DFT results

C4H10Cl2N10Zn (C2/c), +3.6% biaxial strain in the (001) plane, other dimensions held / HSE06+D3 / avg. NN distance rNN 1.248 Å / smallest first-neighbour distance of chlorine 2.280 Å / longest Cl–X distance (X = first-shell neighbor) 2.723 Å
MgCdZn₂O₄ (R3m), [0001] axis strained uniaxially by -1% / r2SCAN / average strain perpendicular to the loading direction 0.322 %
NbO₂ (niobium(IV) oxide) (I4₁/amd) / HSE06 / transverse sound velocity vt of the polycrystalline aggregate 4.260 km/s / Debye temperature from elastic wave velocities 623.8 K; vs experimental value: NbO2 (I41/a): Debye temperature 591 K (single crystal, 295 K, from elastic constants, ultrasonic pulse transit times); NbO2 (tetragonal, I41/a): transverse speed of sound 4.041 km/s (296 K, Hill average from single-crystal constants, ultrasonic pulse)
NiCu₃ (Pmm2), using the AuCu₃ cell parameters / HSE06 / theoretical band gap 0.00 eV; vs experimental value: unstrained Cu0.75Ni0.25 (alloy, Fm-3m): band gap 0 eV (metallic, no gap)